Calculated properties

Q: What does rSCAN give for WMoN2 (P-3m1) (+0.5% uniaxial deformation along [0001])?
A: The average DOS within approximately ±0.2 eV of the Fermi level is 0.425 states/eV per atom and the ⟨vF⟩ is 7.577 10⁵ m/s.

Q: What does PBEsol give for NaBiHf2O6 (R3)?
A: The compression modulus is 123 GPa.

Q: What does GFN1-xTB (tight binding) give for β-Si3N4?
A: The energy relative to the Fd-3m phase is -68.29 meV per atom.

Task: estimate the PBE+D3(BJ) result for WSTe (R3m).
Answer: computed band-gap energy 0.5 eV

Task: estimate the HSE06 result for Ba2TiRuO6 (P4/mmm) (+1.5% (100) biaxial strain, out-of-plane dimension fixed).
Answer: computed band-gap energy 0.0 eV

Task: estimate the PBE result for Li2HfMoO6 (R3) (remark: doubtful).
Answer: CBM effective mass 1.48 m_e

Q: What does PET-OMAD-S (machine-learned potential) give for SnAl2 (Immm) (ε_biax = -1.6% in the (010) plane)?
A: The average volume per atom is 20 Å^3/atom.

Task: estimate the PBE result for VW2NbS8 (Pmm2) (+2% uniaxial strain along [100], other dimensions held).
Answer: average DOS within approximately ±0.4 eV of the Fermi level 0.285 states/eV per atom and spin polarization near EF -18.17 %

Q: What does LDA give for Al2InN3 (P-3m1) (remark: doubtful)?
A: The directionally averaged hole effective mass (harmonic mean) is 0.757 m_e.

Task: estimate the PBEsol result for 14H-SiC.
Answer: average volume per atom 10 Å^3/atom
Measurements on it find a volume of 10.35 Å³/atom (diffraction).

Task: estimate the WC result for Ba2ZrTiO6 (Pmm2) (+1% biaxial strain in the (001) plane).
Answer: computed direct band gap 2.629 eV

Q: What does PBEsol give for Hf5C2N3 (I4/mmm)?
A: The length of lattice vector a is 3.208 Å, the cell parameter along the c axis is 22.72 Å, the volumetric mass density is 13.62 g/cm³ and the average nearest-neighbor distance is 2.241 Å.

Q: What does SevenNet-l3i5 (machine-learned potential) give for Al3InSb4 (P-43m)?
A: The average volume per atom is 32 Å^3/atom.

Task: estimate the r2SCAN result for In2Ga2P3As (R3m) (+3% uniaxial deformation along [0001]).
Answer: mean lateral strain ε_lat -0.598 %

Task: estimate the PBE+D3(BJ) result for ZrVS4 (P-3m1).
Answer: average DOS within approximately ±0.4 eV of the Fermi level 0.422 states/eV per atom, spin polarization near EF 68.71 % and max. atomic spin moment ms 1.112 μB

Task: estimate the Stillinger-Weber (force field) result for HgZnSSe (R3m) (ε_biax = +3% in the (0001) plane).
Answer: average volume per atom 25 Å^3/atom

Q: What does r2SCAN give for HfGe2SiO8 (C2/m)?
A: The computed direct band gap is 3.167 eV.

Q: What does PBE+U give for CaFe2Ge2O8 (P-3)?
A: The max. atomic spin moment ms is 4.240 μB.

Q: What does rSCAN give for CdZnIn4O8 (F-43m)?
A: The CBM effective mass is 0.20 m_e.

Q: What does PET-OMat-S (machine-learned potential) give for HfWO5 (Pm) (ε_biax = +2% in the (100) plane)?
A: The average volume per atom is 15 Å^3/atom.

Q: What does PBE give for Co (Fm-3m)?
A: The stiffness matrix element C11 is 297.2 GPa, the stiffness matrix element C12 is 173.2 GPa and the stiffness matrix element C44 is 146.7 GPa.
Measurements on Co (Fm-3m) find a C11 of 225 GPa (298 K), a C12 of 160 GPa (298 K) and a C44 of 92 GPa (298 K).

Q: What does PET-OMat-S (machine-learned potential) give for Cu2SiPAs (P4mm)?
A: The ΔEf is 0.2 eV/atom.

Task: estimate the LDA result for HfMoN2 (P4/nmm) (remark: doubtful: it includes the strain energy of another functional's geometry).
Answer: ΔEf -1.6 eV/atom

Q: What does HSE03 give for pyrochlore Sc2Si2O7 (Fd-3m) (at a pressure of 6 GPa)?
A: The computed direct band gap is 5.575 eV.